TiCO₄ (P6₃mc, #186) / MACE-MPA-0+D3(BJ) (machine-learned potential) (remark: without LO-TO splitting) / ω_max(Γ): 1051 1/cm
Mg₂ScTa (Pmm2, #25) / PBEsol (remark: without LO-TO splitting) / ω_max(Γ): 309 1/cm
titanous chloride, sheet / PBE (remark: without LO-TO splitting) / ω_max(Γ): 377 1/cm
ZrPtS4 (P-3m1) / MACE-MPA-0+D3(BJ) (machine-learned potential) (remark: without LO-TO splitting) / ω_max(Γ): 331 1/cm
HgZn3S2Se2 (Pmm2) / Stillinger-Weber (force field) (remark: without LO-TO splitting) / ω_max(Γ): 433 1/cm
ordered Hf₀.₅Zr₀.₅N (P4/mmm, #123) / SevenNet-l3i5 (machine-learned potential) (remark: without LO-TO splitting) / ω_max(Γ): 513 1/cm
wurtzite AlN (P63mc), +1.5% biaxial strain in the (0001) plane / r2SCAN (remark: without LO-TO splitting) / ω_max(Γ): 729 1/cm [expt.: AlN (F-43m): highest zone-centre phonon = 646 cm⁻¹ (film, infrared spectroscopic ellipsometry)]
Pb4FeTaO8 (Cmmm) / SevenNet-l3i5 (machine-learned potential) (remark: without LO-TO splitting) / ω_max(Γ): 776 1/cm
LaHg (Pm-3m), on the lattice of LaZn / LDA (remark: without LO-TO splitting) / ω_max(Γ): 109 1/cm
ordered Ta₀.₅Nb₀.₅P (Pc, #7), +1% (001) biaxial strain / PET-OMat-S+D3(BJ) (machine-learned potential) (remark: without LO-TO splitting) / ω_max(Γ): 409 1/cm
rock-salt scandium(III) nitride (Fm3̄m, #225), +1.5% strain along [001], no Poisson relaxation / optB88-vdW (remark: without LO-TO splitting) / ω_max(Γ): 283 1/cm [expt.: ScN (Fm-3m): highest zone-centre phonon = 340.7 cm⁻¹ (film, spectroscopic ellipsometry)]
TaMo (Cmmm, #65), +3.6% shear deformation between [100] and [010] / EAM (force field) (remark: without LO-TO splitting) / ω_max(Γ): 224 1/cm
magnesium titanium trioxide (P4mm, #99) / SevenNet-l3i5+D3(BJ) (machine-learned potential) (remark: without LO-TO splitting) / ω_max(Γ): 821 1/cm [expt.: MgTiO3 (R-3): highest zone-centre phonon = 714 cm⁻¹ (powder, 293 K, Raman spectroscopy)]
AlHf₂TaO₈ (I4̄, #82) / MACE-MPA-0 (machine-learned potential) (remark: without LO-TO splitting) / ω_max(Γ): 795 1/cm
GaB3N2P2 (P-6m2) / GFN1-xTB (tight binding) (remark: without LO-TO splitting) / ω_max(Γ): 930 1/cm
InGaPAs (Pmm2, #25) / AM05 (remark: without LO-TO splitting) / ω_max(Γ): 322 1/cm
double perovskite strontium magnesium molybdenum oxide (I4/m, #87), +2.4% strain along [100], no Poisson relaxation / PBEsol (remark: without LO-TO splitting) / ω_max(Γ): 790 1/cm
NaSr₂SiI (P4mm, #99), +2% strain along [001], no Poisson relaxation / PET-OMat-S (machine-learned potential) (remark: without LO-TO splitting) / ω_max(Γ): 227 1/cm
SrBaMn₂O₅ (Pmmm, #47) / MACE-MPA-0 (machine-learned potential) (remark: without LO-TO splitting) / ω_max(Γ): 486 1/cm
PdTe2 (Pa-3) / PET-OMAD-S (machine-learned potential) (remark: without LO-TO splitting) / ω_max(Γ): 170 1/cm
Ga₂AlP₂As (P3m1, #156) / MACE-MPA-0 (machine-learned potential) (remark: without LO-TO splitting) / ω_max(Γ): 411 1/cm
Sc₄AsN₃ (Cm, #8) / LDA (remark: without LO-TO splitting) / ω_max(Γ): 605 1/cm
BiCuSeO (P4/nmm, #129), -2% (110) biaxial strain / PBEsol (remark: without LO-TO splitting) / ω_max(Γ): 446 1/cm
WSeTe, sheet, both in-plane lattice constants changed by -0.5% / PET-OMat-S (machine-learned potential) (remark: without LO-TO splitting) / ω_max(Γ): 277 1/cm
Cu2WS4, sheet / PBEsol (remark: without LO-TO splitting) / ω_max(Γ): 453 1/cm
tungsten(IV) sulfide (P6₃/mmc, #194) / PET-OMAD-S+D3(BJ) (machine-learned potential) (remark: without LO-TO splitting) / ω_max(Γ): 439 1/cm [expt.: highest zone-centre phonon = 438 cm⁻¹ (at 300 K, by infrared reflectance, on a pressed pellet)]
Hf₂Au₃Ga₃ (Amm2, #38) / MACE-MPA-0 (machine-learned potential) (remark: without LO-TO splitting) / ω_max(Γ): 163 1/cm
AlVC₂ (P6₃mc, #186) / PBEsol (remark: without LO-TO splitting) / ω_max(Γ): 844 1/cm
Li₃TaTe₄ (Pm3̄m, #221) / PET-OMat-S (machine-learned potential) (remark: without LO-TO splitting) / ω_max(Γ): 298 1/cm
fluorite-type cobalt disilicide, -0.8% (001) biaxial strain / PBEsol (remark: without LO-TO splitting) / ω_max(Γ): 351 1/cm
ordered Sr₀.₅Ca₀.₅O (P6̄m2, #187), lattice fixed to that of BaCaO₂ / PBEsol (remark: without LO-TO splitting) / ω_max(Γ): 431 1/cm
ZrTiSe4, sheet, -1.6% biaxial strain in its plane / PET-OMat-S (machine-learned potential) (remark: without LO-TO splitting) / ω_max(Γ): 286 1/cm